## Rb₄SrCl₆ [No. 167]
r²SCAN+rVV10 results
compression modulus: 17 GPa

## Ca₄Bi₉CdSbO₃₀ [No. 143]
r²SCAN+rVV10 results
compression modulus: 100 GPa

## Ti3VO6 [R-3]
r²SCAN results
compression modulus: 220 GPa

## ordered K₀.₅Li₀.₅DyMo₂O₈ [No. 15]
r²SCAN+rVV10 results
compression modulus: 65 GPa

## beta-TeO₂
r²SCAN results
compression modulus: 28 GPa
expt.: bulk modulus 51.3 GPa (orthorhombic)

## Mo₇MnGe₈Si₈ [No. 107]
r²SCAN results
compression modulus: 182 GPa

## Ta₁₇SbN₃₀ [No. 38]
r²SCAN results
compression modulus: 254 GPa

## β-B₆O
r²SCAN results
compression modulus: 236 GPa
expt.: B6O (R-3m): bulk modulus 230 GPa (polycrystal)

## V₅W₄S [No. 63]
r²SCAN results
compression modulus: 240 GPa

## K2LaSb4O12Cl [R-3]
r²SCAN+rVV10 results
compression modulus: 45 GPa

## Zn₃Al₂Ge₃P₈ [No. 217]
r²SCAN+rVV10 results
compression modulus: 84 GPa

## Pr2HfS5 [Pnma]
r²SCAN results
compression modulus: 83 GPa

## NaCu₅S₃ [No. 182]
r²SCAN+rVV10 results
compression modulus: 59 GPa

## YbGaAlSe₂S₂ [No. 75]
r²SCAN results
compression modulus: 42 GPa

## Sc2HfGa [P-3m1]
r²SCAN results
compression modulus: 83 GPa

## Ge(SO₃)(SeO₃) [No. 198]
r²SCAN+rVV10 results
compression modulus: 73 GPa